| formula | symmetry | system | measured | theory | volume [Å³ per atom] |
|---|---|---|---|---|---|
| tetragonal PbTiO3 | P4mm | +2% biaxial strain in the (001) plane | unstrained PbTiO3 (P4mm): volume 12.68 Å³/atom (298 K, diffraction) | LDA | 12.2 |
| CrFeNi$_2$P$_2$ | P$\bar{6}$2m, hexagonal | ε$_{biax}$ = -1.5% in the (0001) plane | - | PET-OMat-S (machine-learned potential) | 11.1 |